Simulation summary

- AlInGa4P4As2 (Cm), +1% biaxial strain in the (100) plane: HSE06 calculated E_g^dir 1.972 eV
- rhombohedral ordered In0.75Ga0.25P0.5As0.5 (R3m, no. 160): SevenNet-l3i5 (machine-learned potential) enthalpy of formation -0.25 eV atom⁻¹
- rhombohedral Li4AsCl (R-3m, no. 166): PET-OMat-S (machine-learned potential) wavenumber of the lowest-lying optical phonon at the Brillouin zone centre (negative if imaginary) -71.96 cm-1
- trigonal AlBN2 (P3m1, no. 156), +2.25% [1-100]/[11-20] shear strain: RPBE wavenumber of the lowest-lying optical phonon at the Brillouin zone centre (negative if imaginary) 305.5 cm-1
- hexagonal WP (P-6m2, no. 187): TPSS DOS near E_F (about ±0.2 eV) 0.399 states/eV per atom, ⟨v_F⟩ 6.613 10⁵ m/s
- tetragonal ScBa2TaO6 (P4/mmm, no. 123), P4/mmm site ordering, fraction of unlike pairs = 67%: SevenNet-0 (machine-learned potential) bulk modulus B_0 141 GPa
- tetragonal ThCo2Ge2 (P4/nmm, no. 129), spin-unpolarized: r²SCAN volume per atom 16.3 Å3/atom
- tetragonal Cd3S2Se (I4/mmm, no. 139): PBE volume per atom 21.8 Å3/atom
- tetragonal GeSc2Se2Te2 (I-4m2, no. 119): r²SCAN calculated E_g^dir 0.825 eV
- monoclinic Fe4Mn3SnO12 (C2/m, no. 12): PBE+U enthalpy of formation -1.73 eV atom⁻¹
- tetragonal SrAl2PbO6 (P4/mmm, no. 123), under 16 GPa: PW91 volume per atom 10.2 Å3/atom
- trigonal Si3CGe2 (P3m1, no. 156), +1% (0001) biaxial strain: PBEsol (remark: doubtful) DOS near E_F (about ±0.2 eV) 0.130 states/eV per atom
- trigonal ordered ZrS0.5Se0.5Te (P3m1, no. 156), uniaxially strained by -1% along [1-100]: optB88-vdW calculated energy band gap 0.00 eV
- C49 ZrSi2, -1% (001) biaxial strain: vdW-DF2 volume per atom 17.9 Å3/atom [lab value: unstrained ZrSi2 (Cmcm): volume 16.79 Å³/atom (diffraction)]
- orthorhombic Fe3AuNi8 (Pmmm, no. 47): EAM (force field) wavenumber of the lowest-lying optical phonon at the Brillouin zone centre (negative if imaginary) 81.80 cm-1
- orthorhombic AgCuAs2S2 (Pmn2_1, no. 31), uniaxially strained by -0.5% along [100]: PBE+D3(BJ) DOS near E_F (about ±0.4 eV) 0.085 states/eV per atom